Simulation summary

## CsHgTl (Pnma, No. 62)
r2SCAN meta-GGA results
volume per atom: 38.3 Å3/atom

## Ba$_3$WO$_6$ (Fm$\bar{3}$m, No. 225)
HSE06 hybrid DFT results
volume per atom: 17.2 Å3/atom

## Sc$_2$SeO$_6$ (P2$_1$2$_1$2$_1$, No. 19)
r2SCAN meta-GGA results
volume per atom: 11.1 Å3/atom

## LiNb$_3$O$_8$ (P2$_1$/c, No. 14)
r2SCAN meta-GGA results
volume per atom: 11.5 Å3/atom
lab value: volume 11.39 Å³/atom (diffraction)

## Ti2SiO6 (P-31m)
B3LYP results
volume per atom: 9.3 Å3/atom

## Ag$_2$CdGeTe$_2$Se$_2$ (C2, No. 5)
r2SCAN meta-GGA results
volume per atom: 29.2 Å3/atom

## Ca$_5$Ag$_3$ (I4/mcm, No. 140)
r2SCAN meta-GGA results
volume per atom: 29.5 Å3/atom
lab value: volume 30.32 Å³/atom (diffraction)

## La2BiO5 (P21/c)
r2SCAN meta-GGA results
volume per atom: 16.1 Å3/atom